Q: What does r²SCAN+rVV10 give for Li3AgGe in P-6m2?
A: The mean atomic volume is 18.4 A^3/atom.

Q: What does r²SCAN give for Cs2CdGeI6 in #6?
A: The mass density is 4.67 g/cm3, the formation energy ΔEcp relative to the most competing phases is 31 meV atom⁻¹ and the cohesive energy of the solid is 2.41 eV per atom.

Task: estimate the r²SCAN+rVV10 result for Li2Rh3 in #62.
Answer: mean atomic volume 13.5 A^3/atom

Q: What does r²SCAN give for BaTi3GaBi4 in #191 (nonmagnetic calculation)?
A: The mean atomic volume is 28.2 A^3/atom.

Q: What does r²SCAN+rVV10 give for MoBr2F in Pmmn?
A: The net magnetic moment μ is 0.50 μB per atom.

Q: What does HSE06 give for K2HAsO4 in P21?
A: The computed band gap is 5.73 eV.

Q: What does r²SCAN give for Al2SiO2N2 in #6?
A: The mean atomic volume is 11.2 A^3/atom.

Q: What does r²SCAN give for SrCdIn in #194?
A: The heat of formation is -0.49 eV per atom.

Experiment gives PtSn4 (Ccce) a volume of 23.39 Å³/atom (diffraction).
Task: estimate the PBE result for PtSn4 in Ccce.
Answer: mean atomic volume 24.8 A^3/atom

Q: What does r²SCAN give for NbBeAlH8 in #111?
A: The largest local moment is 0.47 μ_B, the magnetic polarization J is 0.00 T, the absolute spin polarisation at the Fermi level is 0.0 % and the FM stabilisation energy against the most favourable competing order is -81 meV per magnetic atom.

Task: estimate the r²SCAN result for RbBe4Sb3 in #166.
Answer: mean atomic volume 22.6 A^3/atom

Q: What does r²SCAN give for ScTaC2 in #166?
A: The mass density is 8.87 g/cm3, the formation energy ΔEcp relative to the most competing phases is -38 meV atom⁻¹, the cohesive energy of the solid is 7.63 eV per atom and the DOS at the Fermi level is 0.12 per eV per atom.

Task: estimate the r²SCAN+rVV10 result for Pd3SeS3Cl2 in Cm.
Answer: heat of formation -0.45 eV per atom

Q: What does r²SCAN+rVV10 give for Np2C in #166?
A: The mass density is 17.62 g/cm3, the formation energy ΔEcp relative to the most competing phases is 210 meV atom⁻¹, the cohesive energy of the solid is 5.79 eV per atom and the DOS at the Fermi level is 1.01 per eV per atom.

Q: What does r²SCAN give for MnPdZn in #107?
A: The heat of formation is -0.41 eV per atom.

Task: estimate the r²SCAN result for Cu11S8 in #160 (nonmagnetic calculation).
Answer: heat of formation -0.23 eV per atom

Experimentally, CdIn2Te4 (I-4) has a density of 5.88 g/cm³ (tetragonal).
Task: estimate the r²SCAN+rVV10 result for defect chalcopyrite CdIn2Te4 in #82.
Answer: mass density 5.73 g/cm3, formation energy ΔEcp relative to the most competing phases -20 meV atom⁻¹ and cohesive energy of the solid 2.85 eV per atom

Task: estimate the r²SCAN+U result for FeCrO3(PO4) in P1.
Answer: net magnetic moment μ 0.00 μB per atom

As measured, PbO2 (Pbcn) has a density of 9.8 g/cm³ (α (columbite), X-ray). As measured, PbO2 (rutile, P42/mnm) has a cohesive energy of 232.3 kcal/mol, or 3.358 eV per atom.
Task: estimate the r²SCAN+rVV10 result for α-PbO2.
Answer: mass density 9.79 g/cm3, formation energy ΔEcp relative to the most competing phases -57 meV atom⁻¹ and cohesive energy of the solid 3.96 eV per atom

Task: estimate the r²SCAN+U result for Na2NiFeO4 in #2.
Answer: heat of formation -1.57 eV per atom

Task: estimate the r²SCAN+U result for LiMoO3 in #9.
Answer: heat of formation -2.09 eV per atom

Task: estimate the r²SCAN+rVV10 result for Zr2Se3I in #11.
Answer: net magnetic moment μ 0.00 μB per atom

Task: estimate the HSE06 result for TlLu(PO4)2 in #12.
Answer: computed direct band gap 4.06 eV, mass density 5.92 g/cm3 and formation energy ΔEcp relative to the most competing phases 35 meV atom⁻¹

Q: What does r²SCAN give for Ba5GeO3 in #63?
A: The heat of formation is -1.95 eV per atom.

Q: What does HSEsol give for SnTaS2 in #194?
A: The net magnetic moment μ is 0.00 μB per atom.

Q: What does HSE06 give for K3TaS4 in I-43m?
A: The computed band gap is 3.46 eV.

Task: estimate the an independent-particle absorption spectrum (r²SCAN, shifted to HSE06's gap) result for CaAgP in Pnma (gap: HSE06, wavelength: 589, thickness: 500).
Answer: computed absorption onset offset E_onset − Eg 0.53 eV, difference in optical absorption threshold between polarizations 0.78 eV, abs. coeff. (589 nm) 10.12 per μm and theoretical maximum solar cell efficiency for a film 500 nm thick 21.7 %

Task: estimate the r²SCAN result for KCr2O4 in #10 (remark: the magnetic order is undecided).
Answer: largest local moment 2.13 μ_B, magnetic polarization J 0.63 T, absolute spin polarisation at the Fermi level 100 % and FM stabilisation energy against the most favourable competing order 0.0 meV per magnetic atom

Task: estimate the r²SCAN result for Mg3Pt in #194.
Answer: shear modulus of elasticity 25 GPa and Young's modulus (Y) 68 GPa

Q: What does r²SCAN give for ReAlGe in #129?
A: The bulk modulus K is 206 GPa.

Q: What does r²SCAN give for LiLaRhO4 in #140?
A: The current spin polarization along the optimal direction is 0.0 %, the largest altermagnetic band splitting is 0.00 eV, the mean altermagnetic spin-splitting energy ⟨ΔE⟩ is 0.000 eV and the energy of the lowest non-altermagnetic order relative to the lowest altermagnetic order is -48.0 meV per magnetic atom.

Q: What does r²SCAN give for CaMgPb in #216?
A: The mass density is 4.85 g/cm3, the formation energy ΔEcp relative to the most competing phases is 80 meV atom⁻¹ and the cohesive energy of the solid is 2.70 eV per atom.